Simulation summary

formula	space group	theory	B<sub>0</sub> [GPa]	experiment
RuNi2Si6	P-3m1	SevenNet-0 (machine-learned potential)	152	-
Hg<sub>3</sub>STe<sub>2</sub>	P3m1	PET-OMat-S (machine-learned potential)	36	-
Mg3Sb2	P-3m1	PBE	42	bulk modulus = 38 GPa (trigonal CaAl2Si2-type, 300 K, equation of state fit to powder XRD)
Mo<sub>3</sub>WS<sub>8</sub>	Pmm2	vdW-DF-C09	66	-
NbAs (niobium monoarsenide)	P6<sub>3</sub>/mmc	PBE	154	NbAs (tetragonal, I41md): bulk modulus = 180 GPa (high-pressure XRD)
PtAs2	Pa-3	MACE-MPA-0 (machine-learned potential)	141	bulk modulus = 224 GPa (cubic pyrite, powder, synchrotron X-ray diffraction in diamond anvil cell)
Sr<sub>2</sub>ZrNbO<sub>6</sub>	P4/mmm	SevenNet-l3i5 (machine-learned potential)	155	-
TaNbBi2	Imm2	PW91	113	-
Li<sub>2</sub>RuAl	F-43m	PBEsol	90	-
In3AlAs3Sb	R3m	PET-OMat-S (machine-learned potential)	47	-
MgZn<sub>4</sub>O<sub>5</sub>	I-4m2	rigid-ion Morse (force field)	145	-
rock-salt KCl	Fm-3m	PBE	16	bulk modulus = 17.4 GPa (NaCl structure, 298 K, adiabatic)
Ga<sub>3</sub>NP<sub>2</sub>	P3m1	PBEsol	99	-
La<sub>2</sub>YAlO<sub>6</sub>	R-3	LDA	169	-
ZnO	P42/mnm	PET-MAD-S 1.6 (machine-learned potential)	138	ZnO (wurtzite, P63mc): bulk modulus = 142.4 GPa
zinc-blende SiGe	F-43m	RPBE	70	-